DFT results

* AgInS2 [Pmn2_1], (100) slab, film 10.3 angstroms in thickness: BEEF-vdW computed smallest direct gap 0.968 eV [experimental value: bulk AgInS2 (I-42d): band gap = 1.87 eV (300 K)]
* Ni2YZn4 [I4/mmm]: r2SCAN+rVV10 volume 14.3 Å³ per atom
* Ga3AlN3P [Pm]: DFT-HSE06 computed widest gap near the Fermi level 0.785 eV, computed gap between filled and empty levels 0.785 eV
* GeHfO8Sn2 [Immm], neutral germanium-on-tin antisite defect, 24 atoms per supercell: DFT-PBEsol onset of strong absorption (10 per μm) 3.682 eV, reflectance at 589 nm 16.70 %, refractive index at 589 nm 2.377, extinction coefficient at 589 nm 0.100, refractive index at 193 nm 2.314, extinction coefficient at 193 nm 1.153
* O2SrZn [Pnma], (100) slab, film 14.5 angstroms in thickness: DFT-PBEsol ionization potential 5.06 eV
* L12 Ir3V, gold substitutional on vanadium, site fraction 1/8: DFT-r2SCAN substitution energy 3.57 eV
* ordered InTe0.5S0.5 [R3m]: TASK mean electron effective mass 0.21 electron masses
* AlCoRhRu [P3m1], (11-20) slab, film 6.8 angstroms in thickness: DFT-r2SCAN work function 4.39 eV
* ordered Mg0.4Cd0.6Te [Cm], manganese substitutional on cadmium (site 1 of 3), site fraction 1/9: WC net spin moment of the cell 4.998 μB, largest spin moment on one atom 4.195 μB
* Ag3Cu [R-3m], (11-20) slab, film 7.0 angstroms in thickness: MACE-MPA-0 (machine-learned potential) surface energy 0.86 J/m²
* Al8CoNiPt2Ru4 [I4/mmm]: OFR2 net magnetic moment 0.04 μB per atom
* GaGeSb [R-3m], neutral gallium-on-antimony antisite defect, 24 atoms per supercell: DFT-HSE06 density of states within about 0.4 eV of the Fermi level 0.176 states/eV per atom
* Pt4NiCo5 [Cmmm]: r2SCAN+rVV10 net magnetic moment 1.24 μB per atom
* MgPPd3, (010)-cut slab, ~8 Å thick, indexed on the ordered crystal's axes, outermost Mg replaced by Hg: HISS+SOC computed band gap 0.00 eV
* NiAs-type MgTe, (11-20) slab, film 8.4 angstroms in thickness: DFT-PBEsol electron affinity 4.22 eV
* epsilon-Ag3Sn [Pmmn], (100) slab, film 7.2 angstroms in thickness: DFT-r2SCAN surface energy 0.72 J/m²
* CmAs [Fm-3m]: DFT-r2SCAN density of states within about 0.2 eV of the Fermi level 0.090 states/eV per atom, spin polarisation near the Fermi level 69.64 %, largest spin moment on one atom 6.574 μB
* AlNbO4 [P2]: MACE-MPA-0 (machine-learned potential) shear modulus (Hill average) 13.06 GPa, Young's modulus (Hill average) 31.49 GPa, Poisson's ratio (Hill average) 0.205
* YbPt5 [P6/mmm]: DFT-PBEsol (remark: doubtful: two programs disagree under PBEsol) formation energy -0.59 eV per atom
* ordered GeSb2Se0.5Te3.5 [Pm], lead substitutional on antimony (site 3 of 4), site fraction 1/8: DFT-HSE06 computed gap between filled and empty levels 0.000 eV
* Zr3O [P6322], Br substituting for O, 1 in 6: DFT-r2SCAN lattice constant a 5.720 Å, lattice constant c 5.325 Å, mean distance from the doped site to its 6 nearest neighbours 2.580 Å, change in volume per atom 4.987 %
* CoNi4Pd3 [I4/mmm], (100) slab, film 9.2 angstroms in thickness: DFT-HSE06 (remark: doubtful: the cells may be in different spin or electronic states, so their differences needn't come from the stated change) net magnetic moment 0.86 μB per atom
* BrCs2I3Pb [Immm], (001) slab, film 9.5 angstroms in thickness: DFT-HSE06 electron affinity 2.95 eV
* RuTaV2 [F-43m]: PET-OMat-S (machine-learned potential) longitudinal speed of sound in a polycrystal 5.412 km/s, transverse speed of sound in a polycrystal 2.671 km/s, elastic Debye temperature 365.1 K